Calculated properties

DFT (r2SCAN) gives Ir1 O1 Y3 [#63] (remark: metallic, and in good metals electrons carry most of the heat) a bulk/shear modulus ratio of 2.52, a vl of 4.51 km s⁻¹, a transverse elastic wave velocity vt of 2.30 km s⁻¹, a Debye sound velocity vD of 2.57 km s⁻¹, a Debye temperature of 281 K and a κL,min of 0.68 W m-1 K-1.

r2SCAN+rVV10 shifted to the HSE06 gap predicts that Br1 F3 Hg2 [#12] has a refractive index n along [010] at λ = 589 nm of 1.93, a RI at 589 nm (close to the ab-plane normal) of 2.08 and a refractive index at 589 nm for light polarized at 9° to a of 2.17.

DFT (r2SCAN) predicts that B10 Be1 Pa2 [#55] has a wavelength of the dip in reflectivity of 550 nm and a dip reflectivity R_dip of 36 %.

DFT (r2SCAN) gives Ca1 Ni1 Zn1 [#194] a volume per atom of 19.5 Å³ per atom.

DFT (r2SCAN) gives Co1 In1 Sn1 [#216] an abs(m_spin) on Co (SOC) of 0.80 μ_B.

DFT (r2SCAN) predicts that Zr3InN [P4/mbm] has a mean imaginary part of the interband dielectric function from 800 to 2500 nm of 29.

r2SCAN+U predicts that Cr1 Na1 O4 Sr1 [#11] has an electron density-of-states effective mass of 13 m₀, an effective conduction band density of states (300 K) of 1.1e+21 per cm³, an energy difference from the first conduction band to the next with the same spin of 0.00 eV, a ΔE from CBM to opposite-spin CBM of 0.83 eV, an effective mass of a hole (m*h) of 8.4 m₀ and a m*_DOS,h of 7.8 m₀.

DFT (r2SCAN) predicts that Ag2 Pt1 Sr5 [#15] has a volume per atom of 36.4 Å³ per atom.

r2SCAN+rVV10 gives Ag2 Na2 Te4 Th1 [#12] an average QTAIM charge of Na of 0.86 e, an average QTAIM charge of Ag of 0.06 e, an average QTAIM charge of Th of 2.02 e and an average QTAIM charge of Te of -0.97 e.

DFT (r2SCAN) predicts that In7 Ni4 Y3 [#12] has an unscreened Drude plasma energy of 3.47 eV, a minimum principal-axis bare plasma energy ħω_p,min of 2.54 eV, a lowest plasmon energy ħω_pl of 12.60 eV, a Q_LSP (−ε′/ε″) at 633 nm of 0.48, a solar-weighted absorptance of an optically thick sample of 39 % and a luminous transmittance T_lum for a 10 nm thin film of 32 %.

GW (G₀W₀@r2SCAN) predicts that Ag1 Mn1 O8 P2 [#12] has a calculated direct gap Eg^dir of 1.79 eV, a renormalisation factor Z at the valence-band maximum of 0.69 and a quasiparticle renormalization factor Z at the CBM of 0.68.

DFT (r2SCAN) predicts that Y3IrAl3Si2 [P-62m] has a modulus of rigidity (G) of 78.7 GPa, an elastic modulus (E) of 189 GPa, a Poisson coefficient of 0.20, a crystal density of 5.69 g/cc, an incompressibility K of 106 GPa and a Ranganathan–Ostoja-Starzewski anisotropy index of 0.33.

DFT (r2SCAN) gives Sr1 Zn3 [#59] an average Bader volume of Sr of 21.9 Å³ and an average Bader volume of Zn of 22.4 Å³.

r2SCAN+rVV10 gives CsNaOsCl6 [C2] a volume per atom of 32.1 Å³ per atom.

DFT (r2SCAN) predicts that La2Pd2Al [C2/c] has an optical dielectric constant (real part, 633 nm) of -8.5 and an ε2 at 633 nm of 17.

DFT (r2SCAN) gives Cs1 I1 O6 V1 [#149] a conduction-band effective mass of 6.40 m₀.

DFT (r2SCAN) predicts that C3 La2 N6 [#12] has a modulus of rigidity (G) of 29.5 GPa, an elastic modulus (E) of 79.8 GPa, a Poisson coefficient of 0.35, a crystal density of 4.00 g/cc, an incompressibility K of 79.9 GPa and a Ranganathan–Ostoja-Starzewski anisotropy index of 2.1.

r2SCAN+U+rVV10 predicts that Cs2CuVCl6 [P-3m1] has an average vanadium spin moment with its induced spin polarisation included of 2 μ_B.

r2SCAN+rVV10 gives potassium tetrathioarsenate [#62] an EFG tensor eigenvalue Vzz for As of -1.96 ×10²¹ V/m², an EFG asymmetry (As) of 0.86, a magnitude of e²qQ/h at the As site of 14.8 MHz and a frequency of the uppermost As NQR line of 8.24 MHz.

r2SCAN+rVV10 predicts that C6HF3N4 [#19] has a formation energy from the elements of -0.32 eV/atom.

DFT (r2SCAN) gives Mo2GeB [P63/mmc] an average QTAIM charge of Mo of 0.74 e, an average QTAIM charge of Ge of -0.46 e and an average QTAIM charge of B of -1.01 e.

Experiment gives Ca1 O4 V2 (antiferromagnetic low-temperature phase, P21/c) an ordered moment of 1.06 μB (for V, neutron powder diffraction). hybrid DFT (HSE06) predicts that Ca1 O4 V2 [#70] has a magnitude of the largest V magnetic moment within atomic spheres of 1.56 μ_B.

r2SCAN+rVV10 predicts that Ag1 Mn1 Te2 [#72] has an abs(m_spin) on Mn (SOC) of 4.04 μ_B and a total spin magnetization with SOC of 4.02 μB per formula unit.

DFT (r2SCAN) predicts that Mg1 P2 Rh5 Sc1 [#123] has an imaginary part of the dielectric constant due to interband transitions at 0.5 eV of 61, an imaginary part of the dielectric constant due to interband transitions at 0.75 eV of 39, an imaginary part of the dielectric constant due to interband transitions at 1 eV of 35, an imaginary part of the dielectric constant due to interband transitions at 1.25 eV of 42, an imaginary part of the dielectric constant due to interband transitions at 1.5 eV of 42 and an imaginary part of the dielectric constant due to interband transitions at 2 eV of 24.